Computed values

HfTi2N3 [P-3m1], neutral N vacancy (next to 3 Hf and 3 Ti), 24-atom cell, from the pure elements; r²SCAN; formation energy E_f: 3.35 eV
orthorhombic ordered BaSi1.5Ge0.5 [#44]; optB88-vdW (remark: doubtful: it includes the strain energy of another functional's geometry); ΔE_mix vs. I41/amd BaGe2 and I41/amd BaSi2: 5.490 meV per atom
monoclinic ordered Mg0.75Zn0.25O [#11], point defect P_O (next to 3 Mg and 3 Zn), 1 out of 16; vdW-DF-C09 (remark: doubtful); net spin magnetisation per cell: 0.250 Bohr magnetons; highest spin magnetic moment among all atomic sites: 0.107 Bohr magnetons
fcc copper, (1 1 0) slab, 3.8 Å thick layer; GGA-PBEsol; surface energy γ: 1.90 J/m² [expt.: Cu (Fm-3m): mean surface energy = 1.67 J/m² (solid-vapour, used for boundary data at 1065 C)]
monoclinic GaN6Sc5 [#12]; vdW-DF2; electron effective mass m*: 0.27 m_0
monoclinic Cl2N2TiZr [#10], sheet, layer count 1; PBE+D3(BJ); mean NN distance: 2.231 Å; z_max − z_min of the atomic positions: 6.147 Å; a-axis lattice constant: 3.489 Å; unit-cell parameter b: 6.023 Å
monoclinic Al4GaInP6 [#8]; r²SCAN; calculated bandgap energy: 1.90 eV
rock-salt titanium nitride [#225], (1 1 0) slab, 7.5 Å thick layer; GGA-PBE; density of states within about 0.2 eV of the Fermi energy: 0.525 states/eV per atom
Hf3S4Se2, Zr substituting for Hf (next to 5 S and 1 Se) in a sheet, 1 in 9; PW91; E_vac − E_CBM: 5.16 eV
cubic B6Mg3Ni20 [#225], point defect Pt_Ni (14-fold site), 1 out of 20; SevenNet-l3i5 (machine-learned potential); energy of substitution: -0.28 eV
tetragonal magnesium oxide [#139], point defect N_O, -1.2% (001) epitaxial strain, dopant fraction 1/16; GGA-PBE; calculated largest gap near E_F: 3.617 eV; calculated highest occupied to lowest unoccupied eigenvalue gap: 0.239 eV [expt.: undoped MgO (NaCl type, Fm-3m): band gap = 8.0 eV]
WMoS2Se2 [Pm]; HSE06@PBE; calculated bandgap energy: 1.31 eV [expt.: WMoS2Se2 (alloy, P63/mmc): optical gap = 1.74 eV (nanostructure, UV-Vis absorbance)]
Mg5S4Te [R-3m], neutral Mg vacancy (site 3 of 3), 30-atom cell; GGA-PBEsol; average outward displacement of the defect's nearest neighbors: 0.082 Å; largest atomic shift in the host crystal: 0.289 Å
orthorhombic Al6As4BiSb [#21]; LAK; electron effective mass m*: 0.34 m_0
NbMo3S8 [Imm2]; PBE+D3(BJ); a-axis lattice constant: 3.192 Å; unit-cell parameter b: 23.85 Å; lattice parameter c: 5.531 Å
orthorhombic Li2O2Pd [#71], point defect V_Pd^0, 45-atom supercell; revPBE (remark: doubtful: the moment doesn't fit the electron count, so bands are partly filled on this k-mesh); net spin magnetisation per cell: 1.778 Bohr magnetons; highest spin magnetic moment among all atomic sites: 0.268 Bohr magnetons